Simulation summary

| formula | symmetry | functional | theoretical band gap [eV] | lab value |
|---|---|---|---|---|
| Ti8Sb | P63/mmc | r²SCAN | 0.00 | - |
| Pt2MnMg | I4/mmm | r²SCAN | 0.00 | - |
| rock-salt SrO | Fm-3m | PBE0 | 5.53 | band gap = 5.77 eV |
| ZrCuRbSe3 | Cmcm | HSE06 | 1.02 | band gap = 0.95 eV (diffuse reflectance) |
| CsPO3 | C2221 | r²SCAN | 5.85 | - |
| spinel In2HgS4 | - | HSE06 with spin-orbit coupling | 1.49 | band gap = 2.0 eV (spinel, 300 K, direct, optical) |
| Tl2GeBr4Cl2 | Imm2 | rev-vdW-DF2 | 0.53 | - |
| Ni2Cr7Sb8 | P1 | r²SCAN | 0.00 | - |